Calculated properties

MgZnS2 in #31
functional: GGA-PBEsol
remark: without LO-TO splitting
ω_max(Γ): 372 1/cm

Sc6SbAs2Se3 in #12
functional: PET-OMat-S (machine-learned potential)
remark: without LO-TO splitting
ω_max(Γ): 281 1/cm

ceria (CeO2) in Fm-3m, -0.8% biaxial strain in the (001) plane
functional: optB88-vdW
V/N: 13.8 Å³ per atom
measured: unstrained CeO2 (Fm-3m): volume = 13.19 Å³/atom (295 K, diffraction)

Cs2CoS2F in #164, +0.75% strain applied along the [0001] axis
functional: r²SCAN
strain energy per atom: 0.358 meV per atom
uniaxial normal stress (compression negative): 0.695 GPa